CuMgFeO3 (P2_1/m, No. 11)
functional: r2SCAN+U
volume: 10.7 Å³/atom

SnIrTeSe6 (P2/m, No. 10)
functional: r2SCAN+rVV10
volume: 24.7 Å³/atom

IrWO5 (P2_1, No. 4)
functional: r2SCAN+rVV10
volume: 11.2 Å³/atom

Ba3B19O7 (C2, No. 5)
functional: DFT-r2SCAN
volume: 10.0 Å³/atom

NaBaAlO3 (C2/c)
functional: DFT-r2SCAN
volume: 13.4 Å³/atom

MnRuO4 (I4_1md, No. 109)
functional: DFT-r2SCAN
volume: 9.9 Å³/atom

CaMg3Nb5 (P4mm, No. 99)
functional: DFT-r2SCAN
volume: 21.8 Å³/atom

SrW4Ge (Pmma, No. 51)
functional: DFT-r2SCAN
volume: 20.3 Å³/atom

Co2O(PO4) (I4_1/amd, No. 141)
functional: r2SCAN+U
volume: 10.8 Å³/atom

KLaTaMoO6 (F-43m, No. 216)
functional: DFT-r2SCAN
volume: 13.0 Å³/atom

CoPd5Si3 (Amm2, No. 38)
functional: DFT-r2SCAN
volume: 13.8 Å³/atom

IrSe2 (P-3m1, No. 164), NM calculation
functional: r2SCAN+rVV10
volume: 21.5 Å³/atom
experimental value: IrSe2 (Pnma): volume = 19.35 Å³/atom (diffraction)